First-principles data

Formula & Symmetry & Case & Functional & Remark & Top optical phonon [cm-1] & measured \\
\hline
LaSrBi & Imm2 & - & PET-MAD-S 1.6 (machine-learned potential) & without LO-TO splitting & 127 & - \\
trigonal Se & P3$_{1}$21 & - & PW91 & without LO-TO splitting & 221 & highest zone-centre phonon 29.5 meV (trigonal, A1 mode, Raman) \\
YRh$_{3}$C & Pm$\bar{3}$m & - & r2SCAN+D3(BJ) & without LO-TO splitting & 339 & - \\
SrAg$_{2}$Zn$_{2}$ & I4/mmm & - & PET-OMAD-S (machine-learned potential) & without LO-TO splitting & 193 & - \\
InGaSSe & - & two-dimensional crystal, biaxially strained in plane by -1.5% & PBEsol & without LO-TO splitting & 320 & - \\
In$_{2}$SbAs & P3m1 & - & r2SCAN & without LO-TO splitting & 211 & - \\
GeCO$_{4}$ & C2 & - & MACE-MPA-0+D3(BJ) (machine-learned potential) & without LO-TO splitting & 1757 & - \\
RuCoAl$_{2}$ & P4/mmm & +6.75% shear deformation between [110] and [001] & PBEsol & without LO-TO splitting & 398 & - \\
t-HfO$_{2}$ & - & +1% uniaxial deformation along [001] & PBEsol & without LO-TO splitting & 667 & unstrained HfO2 (P21/c): highest zone-centre phonon 773 cm⁻¹ (Raman scattering) \\
fluorite-type CoSi$_{2}$ & - & - & PET-OMAD-S (machine-learned potential) & without LO-TO splitting & 340 & - \\
ZB InAs & - & - & revPBE+D3(BJ) & without LO-TO splitting & 216 & highest zone-centre phonon 216.3 cm⁻¹ (Raman line scan) \\
WTeO & - & two-dimensional crystal & PET-OMAD-S (machine-learned potential) & without LO-TO splitting & 571 & - \\